Task: estimate the PBEsol result for DyNiSb [F-43m].
Answer: volume 20.4 Å³/atom
In experiments on it, the volume is 20.92 Å³/atom (diffraction).

Task: estimate the r2SCANh result for alpha-AgGaO2 [R-3m].
Answer: volume 11.9 Å³/atom
Measurements on AgGaO2 (Pna21) find a volume of 13.59 Å³/atom (293 K, diffraction).